OsSi (space group Pm-3m), +4.5% shear strain between [110] and [001] by optB88-vdW => shear stress 3.745 GPa
LaLuO3 (space group P-3m1) by GGA-PBEsol => hole mass (harmonic mean over directions) 5.794 m_e, shear modulus (Hill average) 32.81 GPa, Young's modulus (Hill average) 91.27 GPa, elastic constant C11 221.1 GPa, elastic constant C12 155.6 GPa
Hf3Ti3C4 (space group P3m1), at 8 GPa by r²SCAN => density of states within about 0.2 eV of the Fermi level 0.367 states/eV per atom
PbZnSeTe (space group Fmmm) by GGA-PBEsol => density of states within about 0.2 eV of the Fermi level 0.334 states/eV per atom
8H-ZnS (space group P63mc), +2% uniaxial strain along [0001] by Stillinger-Weber (force field) => volume 19.9 Å³/atom [experiment: unstrained ZnS (8-layer polytype, P63mc): volume = 19.71 Å³/atom (diffraction)]
MgMn5S3Se3 (space group P3m1) by SevenNet-0 (machine-learned potential) => volume 24.5 Å³/atom
PbCd3Se4 (space group Cm), +2.4% biaxial strain in the (100) plane by PW91 => calculated band gap 1.02 eV
Chevrel phase Mo6FeSe8 (space group R-3) by GGA-PBE => lattice constant a 9.716 Å, lattice constant c 11.13 Å, density 6.919 g/cm³, mean distance to the nearest neighbour 2.524 Å
antifluorite K2Te by GW (G0W0 from PBE) => calculated band gap 3.70 eV
HfZrVSe6, sheet, +0.5% biaxial strain in its plane by LDA => density of states within about 0.2 eV of the Fermi level 0.700 states/eV per atom, spin polarisation near the Fermi level 39.52 %, largest spin moment on one atom 1.581 μB
AlGa3Sb4 (space group P3m1), at 6 GPa by GGA-PBE => volume 27.1 Å³/atom
sulvanite Cu3NbS4 (space group P-43m) by HSE => calculated band gap 2.65 eV